{"formula": "Rb3Mn2Cl7", "sg": "I4/mmm", "case": "neutral Cl vacancy (site 2 of 3), 24-atom cell", "xc": "GGA-PBE", "mean outward shift of the defect site's first shell of neighbours [Å]": 0.335, "largest shift of a host atom [Å]": 0.335}
{"formula": "SnSe2(001) surface", "sg": "Fd-3m, #227", "case": "film thickness 8.3 Å", "xc": "r²SCAN", "ionization potential [eV]": 5.91}
{"formula": "In5GaP6", "sg": "P-4m2, #115", "case": "neutral V(P) center (site 1 of 3), relative to the pure elements, supercell of 24 atoms", "xc": "GGA-PBEsol", "formation energy [eV]": 2.62}
{"formula": "α-Ge(311) surface", "case": "H-terminated 5.2 Å slab", "xc": "GGA-PBE", "surface energy relative to the bulk and H2 molecules [J/m²]": 0.507}
{"formula": "rock-salt ZrN(001) surface", "case": "film thickness 4.6 Å", "xc": "GGA-PBEsol", "surface energy [J/m²]": 1.65}
{"formula": "WMoIrCo5", "sg": "Amm2, #38", "xc": "MS2", "density of states within about 0.4 eV of the Fermi level [states/eV per atom]": 0.582, "spin polarisation near the Fermi level [%]": 19.45, "largest spin moment on one atom [μB]": 1.167}
{"formula": "ZrTaC2", "sg": "P4/mmm, #123", "case": "Ti(Ta) center, -1.6% (001) epitaxial strain, dopant fraction 1/8", "xc": "GGA-PBE", "lattice constant a [Å]": 3.193, "lattice constant c [Å]": 4.592, "mean distance from the doped site to its 6 nearest neighbours [Å]": 2.273, "change in volume per atom [%]": -0.127}
{"formula": "Co", "sg": "Fm-3m, #225", "xc": "GGA-PBEsol", "density of states within about 0.4 eV of the Fermi level [states/eV per atom]": 1.152, "spin polarisation near the Fermi level [%]": -65.48, "largest spin moment on one atom [μB]": 1.693, "lab value": "Co (cubic close-packed (fcc), nanocrystalline, Fm-3m): ordered moment = 1.8 μB (film, 21.6 nm, for Co, 300 K, SQUID magnetometry)"}